First-principles data

* Ni3ZnSi4As [C2/c]: r2SCAN shear elastic modulus 56 GPa, Young's modulus 149 GPa
* tetragonal K4Li2CaSiAs4 [I-42m]: r2SCAN formation energy -0.74 eV atom⁻¹
* monoclinic ordered RuGe0.5Si0.5 [P21]: r2SCAN K0 203 GPa
* cubic Sr6ZrO8 [Fm-3m]: an estimate of Ce³⁺'s light (PBEsol ΔSCF and a learned potential's force constants) estimated ΔE_Stokes(Ce³⁺) 0.28 eV, est. emission FWHM per band (Ce³⁺ doublet, 300 K) 216 meV
* monoclinic ZrNbGa2Al2 [C2/m]: r2SCAN formation energy -0.48 eV atom⁻¹
* SnSi2O5 [P21/c]: HSE06 net magnetization 0.00 μB/atom
* orthorhombic RbZrTi4NbSi10As2 [Imm2], He_i defect: r2SCAN binding energy Eb of one inserted He atom -0.76 eV, ΔV on adding one He atom 6.6 Å³, change in the cell's net magnetic moment due to a single helium interstitial 0.00 μ_B
* TiAuHg2 [P4/nmm]: r2SCAN (remark: the magnetic order is undecided) net magnetization 0.00 μB/atom
* rhombohedral Al2BiSb [R3m]: r2SCAN+rVV10 K0 52 GPa
* hexagonal ordered Mg0.5Cd0.5Ti18Si8N9 [P-6m2]: r2SCAN formation energy -1.28 eV atom⁻¹
* rhombohedral NiIr3Pt3Au3 [R-3m]: r2SCAN K0 232 GPa
* orthorhombic NaO3 (sodium ozonide) [Pcca]: HSE06 computed smallest direct gap 3.37 eV
* orthorhombic HgTe (mercury telluride) [Pnnm]: HSE06 computed smallest direct gap 0.91 eV, computed Eg (with SOC) 0.57 eV; vs expt.: HgTe (F-43m): band gap = 0 eV (a semimetal, at an unstated temperature)
* monoclinic PdHfF8 [C2/c]: r2SCAN+rVV10 shear elastic modulus 16 GPa, Young's modulus 44 GPa
* monoclinic CdAs4 [P21/c]: r2SCAN density ρ 5.57 g/cm3, energy above the lowest-energy combination of other phases 6 meV atom⁻¹, cohesive energy 2.59 eV atom⁻¹
* orthorhombic HfTi2N3 [Cmmm]: r2SCAN volume per atom 10.3 Å3/atom